DFT results

BaBr$_6$Ni (R$\bar{3}$m) was studied in DFT-PBEsol, where its volume equals 27.4 Å³/atom.
Within DFT-PBEsol, AlAs$_3$BGa (P3m1) (at a pressure of 10 GPa) is found to have a volume of 17.8 Å³/atom.
Within DFT-r2SCAN, MoRu (Pmmn) is found to have a volume of 14.7 Å³/atom.
Within DFT-HSE06, HfNW$_2$ (P4/nmm) is found to have a volume of 13.8 Å³/atom.
As measured, Ba2ClCuO2 (R-3m) has a volume of 24.99 Å³/atom (diffraction). Ba$_2$ClCuO$_2$ (R$\bar{3}$m) was studied in LDA+U, where its volume equals 23.3 Å³/atom.
CoHfNiTa (Amm2) was studied in r²SCAN-L, where its volume equals 15.1 Å³/atom.
Within DFT-PBEsol, Ti4Pt4SiGe3 (P-43m) is found to have a volume of 17.1 Å³/atom.
Within DFT-PBEsol, AsCdPSi (I2$_1$2$_1$2$_1$) is found to have a volume of 22.3 Å³/atom.
Cl$_6$Cs$_2$S (Fm$\bar{3}$m) was studied in DFT-r2SCAN, where its volume equals 30.2 Å³/atom.
Within r²SCAN+D3(BJ)-ATM, MgCd4Se5 (R3m) (+1.2% biaxial strain in the (0001) plane) is found to have a volume of 28.3 Å³/atom.
Within DFT-PBEsol, ordered Si$_{0.5}$Sn$_{0.5}$ (P$\bar{6}$m2) (biaxial ε$_∥$ = -2%, (0001) plane) is found to have a volume of 26.0 Å³/atom.
Within DFT (LDA), AlNiP (F$\bar{4}$3m) is found to have a volume of 12.9 Å³/atom.